DFT results

r²SCAN gives monoclinic Ge4 Ni1 Pd5 (space group Pm, monoclinic) (under uniaxial strain of -1.5% in the [100] direction) a unit-cell edge length a of 6.461 angstrom, a lattice parameter b of 3.289 angstrom, a length of lattice vector c of 7.325 angstrom, a mass per unit volume of 9.402 g cm⁻³, an average distance from each atom to its closest neighbor of 2.441 angstrom and a shortest Pd nearest-neighbour distance of 2.447 angstrom.
PBEsol gives tetragonal perovskite potassium manganese fluoride (space group I4/mcm, tetragonal) (under uniaxial strain of -3% in the [001] direction) (remark: not the ground state) a unit-cell edge length a of 5.931 angstrom, a length of lattice vector c of 8.164 angstrom, a mass per unit volume of 3.493 g cm⁻³, an average distance from each atom to its closest neighbor of 2.212 angstrom, a shortest F nearest-neighbour distance of 2.041 angstrom and a distance from F to its farthest first-shell neighbor of 2.112 angstrom. Measurements on unstrained KMnF3 (I4/mcm) find a = 5.899, c = 8.38 Å (140 K, high-resolution time-of-flight neutron powder diffraction). Measurements on unstrained KMnF3 (perovskite, Pm-3m) find a density of 3.38 g/cm³ (X-ray density).